| Crystal | Space group | System | observed | Method | Remark | Result |
|---|---|---|---|---|---|---|
| NbCoCu4 intermetallic | F-43m | - | - | DFT (r2SCAN) | doubtful: a missing or small moment may come from starting with too little spin, or none | incompressibility 196 GPa |
| L12 Al3Ti | - | -1% uniaxial deformation along [110] | - | EAM (force field) | - | lowest ω_opt(Γ) (< 0 if imaginary) 228.4 1/cm |
| lithium sulfide LiS | Fm-3m | - | - | DFT (r2SCAN) | - | density of states N(E) averaged over approximately E_F ± 0.2 eV 0.918 states/eV per atom; mean Fermi velocity ⟨v_F⟩ 4.371 10⁵ m/s; ΔE relative to P63/mmc 480.9 meV per atom |
| GeSSe | - | 2D slab | - | LDA+SOC | - | theoretical VBM–CBM gap 0.00 eV |
| TiNb3Ga4 | Pmm2 | - | - | DFT (r2SCAN) | - | atomic volume 16.4 A^3/atom |
| AuCu3 intermetallic | Pmm2 | - | AuCu3 (Pm-3m): formation enthalpy = -29 kJ/mol (320 K) | DFT (LDA) | doubtful: it includes the strain energy of another functional's geometry | formation enthalpy 0.03 eV per atom |
| copper cobalt rhodium fluoride CuCoRhF6 | P312 | - | - | DFT (r2SCAN) | doubtful: the run may have ended in a false, metastable or unconverged electronic or spin state | formation enthalpy -1.75 eV per atom |
| Hf5Ni3 intermetallic | P4/mmm | - | - | vdW-DF-cx | - | density of states N(E) averaged over approximately E_F ± 0.2 eV 0.877 states/eV per atom |
| TaTiSTe3 | P3m1 | same cell size and shape as ZrTaSTe3 | - | HSEsol | - | theoretical VBM–CBM gap 0.00 eV |
| FeZn5Cd intermetallic | Ama2 | - | - | DFT-PBEsol | - | ρ_calc 7.908 g cm⁻³; average nearest-neighbor distance ⟨d_NN⟩ 2.498 angstrom; cell parameter a 8.213 angstrom; b-axis length 6.676 angstrom; c 7.586 angstrom; d_avg (Zn site to first-shell neighbours) 2.670 angstrom |
| C20H13Br2As | P-1 | - | - | rVV10 | doubtful | electron effective mass 3.11 m_e |
| HfTi3CN3 | P4/mmm | under uniaxial strain of +4.5% in the [110] direction, other dimensions fixed | - | hybrid DFT (HSE06) | - | density of states N(E) averaged over approximately E_F ± 0.2 eV 0.303 states/eV per atom; strain energy E_s 34.31 meV per atom; uniaxial stress σ (positive in tension) 22.95 GPa |
| CClN | R3m | - | CClN (Pmmn): highest zone-centre phonon = 2210 cm⁻¹ (polycrystal, 78 K, Raman) | rVV10 | without LO-TO splitting | maximum zone-center phonon frequency (no LO-TO splitting) 2173 1/cm |
| lanthanum aluminum titanium oxide LaAlTiO5 | C2/c | under biaxial strain of +3% in the (001) plane, other dimensions fixed | - | hybrid DFT (HSE06) | - | theoretical VBM–CBM gap 5.19 eV |
| WRu5Al4 intermetallic | P4/mmm | - | - | PET-OMat-S (machine-learned potential) | - | elastic constant C44 120.0 GPa; ν_VRH 0.302; aggregate compressional wave velocity V_P 5.907 km/s; speed of sound (shear waves, polycrystal) 3.144 km/s; θ_D from the mean sound velocity 435.2 K |
| Mg2Cd2ZnSe5 | R3m | - | - | MACE-MPA-0 (machine-learned potential) | - | Voigt–Reuss–Hill shear modulus 25.99 GPa; polycrystalline Young's modulus (Hill) 68.46 GPa; elastic constant C11 94.85 GPa; elastic constant C12 51.12 GPa; elastic constant C13 40.93 GPa; elastic constant C33 104.9 GPa |